magnesium mercury zinc telluride (MgHgZn2Te4) (P-4m2, #115), -1.5% axial strain in the [100] direction by r²SCAN => V/N 31.3 Å3/atom
lutetium gallium aluminum oxide (LuGa2AlO6) (Cm, #8), 3 GPa by GGA-PBE => V/N 11.8 Å3/atom
SiGe3O8 (C2), -2.4% biaxial strain in the (010) plane by PET-MAD-S 1.6 (machine-learned potential) => V/N 14.0 Å3/atom
hafnium chromium antimonide (HfCrSb2) (P-3m1, #164), +2% (0001) biaxial strain by LDA => V/N 21.3 Å3/atom
InBP2 (R3m), -1.2% biaxial strain in the (0001) plane by GGA-PBEsol => V/N 17.6 Å3/atom
indium vanadium oxide (InVO4) (Cmmm, #65) by GGA-PBE => V/N 11.7 Å3/atom; vs expt.: InVO4 (Cmcm): volume = 13.53 Å³/atom (diffraction)
titanium tantalum vanadium silicide (TiTaVSi6) (P2, #3), -2% (001) biaxial strain by r²SCAN => V/N 13.2 Å3/atom
GaAlO3 (R-3) by GGA-PBEsol => V/N 9.1 Å3/atom